{"compound": "Li2NiAl", "space_group": "F-43m, cubic", "method": "PBEsol", "V/N [Å^3/atom]": 12.6}
{"compound": "orthorhombic bismuth metasilicate", "space_group": "Cmc21, orthorhombic", "method": "r2SCAN", "V/N [Å^3/atom]": 14.0}
{"compound": "Cs2AgCoF6", "space_group": "Fm-3m, cubic", "method": "r²SCAN+rVV10", "V/N [Å^3/atom]": 15.9}
{"compound": "CaTa2H6", "space_group": "I4/mmm, tetragonal", "method": "r2SCAN", "V/N [Å^3/atom]": 8.8}
{"compound": "NaHfZrTe3", "space_group": "R3m, rhombohedral", "method": "r2SCAN", "V/N [Å^3/atom]": 26.1}
{"compound": "MgSnO3", "space_group": "R3c", "method": "r²SCAN+rVV10", "V/N [Å^3/atom]": 11.0}
{"compound": "NaSnBr3", "space_group": "Cm", "method": "r²SCAN+rVV10", "V/N [Å^3/atom]": 32.4}
{"compound": "Na2NiRhGe2", "space_group": "P-4m2", "method": "r2SCAN", "V/N [Å^3/atom]": 18.7}
{"compound": "Sc7Zr10Ru3", "space_group": "P1, triclinic", "method": "r2SCAN", "V/N [Å^3/atom]": 21.4}
{"compound": "Ge2P2Se6", "space_group": "Pc, monoclinic", "method": "r²SCAN+rVV10", "V/N [Å^3/atom]": 25.5}
{"compound": "Na4Cu2OTe2", "space_group": "I4/mmm", "method": "r2SCAN", "V/N [Å^3/atom]": 34.4}
{"compound": "Ca7Hg5O6Br12", "space_group": "Pm", "method": "r²SCAN+rVV10", "V/N [Å^3/atom]": 24.7}
{"compound": "K3Nb2Cl15", "space_group": "C2", "method": "r²SCAN+rVV10", "V/N [Å^3/atom]": 28.4}
{"compound": "NbPO5 (niobium oxyphosphate)", "space_group": "P-1, triclinic", "system": "spin polarization neglected", "method": "r2SCAN", "V/N [Å^3/atom]": 14.5, "observed": "NbPO5 (P4/n): volume 11.97 Å³/atom (diffraction)"}
{"compound": "Na2CdCl4", "space_group": "Pbam, orthorhombic", "method": "r²SCAN+rVV10", "V/N [Å^3/atom]": 23.0}
{"compound": "antiperovskite manganese copper nitride", "method": "PBE", "V/N [Å^3/atom]": 11.3}
{"compound": "RbOH (rubidium hydroxide)", "space_group": "Cmc21, orthorhombic", "method": "r²SCAN+rVV10", "V/N [Å^3/atom]": 15.2}
{"compound": "ScNbN2", "space_group": "P63/mmc, hexagonal", "method": "r²SCAN+rVV10", "V/N [Å^3/atom]": 10.7}
{"compound": "PdTeSe", "space_group": "P213, cubic", "method": "r2SCAN", "V/N [Å^3/atom]": 22.6}
{"compound": "Ni5Al4Sn", "space_group": "P4/mmm, tetragonal", "method": "PBEsol", "V/N [Å^3/atom]": 12.5}
{"compound": "LiInO2 (lithium indium oxide)", "space_group": "R-3m, rhombohedral", "method": "HSE06", "V/N [Å^3/atom]": 10.9}
{"compound": "HgIn", "space_group": "P-3m1, trigonal", "method": "r²SCAN+rVV10", "V/N [Å^3/atom]": 25.3, "observed": "HgIn (R-3m): volume 24.25 Å³/atom (diffraction)"}
{"compound": "Ca3Ga5", "space_group": "Cmcm", "method": "r2SCAN", "V/N [Å^3/atom]": 22.1}
{"compound": "Cs3ScV2O8", "space_group": "P-3m1, trigonal", "method": "r2SCAN", "V/N [Å^3/atom]": 18.1}
{"compound": "YbAgSn", "space_group": "P-6m2, hexagonal", "method": "r2SCAN", "V/N [Å^3/atom]": 23.8, "observed": "volume 24.03 Å³/atom (diffraction)"}
{"compound": "NiPd2Be3", "space_group": "P4/mmm", "method": "r2SCAN", "V/N [Å^3/atom]": 10.3}
{"compound": "La5As2O10(N3)", "space_group": "C2/m, monoclinic", "method": "r²SCAN+rVV10", "V/N [Å^3/atom]": 15.5}
{"compound": "Sr2AsCl", "space_group": "C2/c, monoclinic", "method": "r2SCAN", "V/N [Å^3/atom]": 31.1}
{"compound": "PbLuCuS3", "space_group": "Cmcm", "method": "r2SCAN", "V/N [Å^3/atom]": 21.0}
{"compound": "Na8S3", "space_group": "R-3m, rhombohedral", "method": "PBEsol", "V/N [Å^3/atom]": 25.9}
{"compound": "KCuI4", "space_group": "Cm, monoclinic", "method": "r²SCAN+rVV10", "V/N [Å^3/atom]": 38.3}
{"compound": "TiNbC2", "space_group": "R-3m, rhombohedral", "method": "PBEsol", "V/N [Å^3/atom]": 10.5}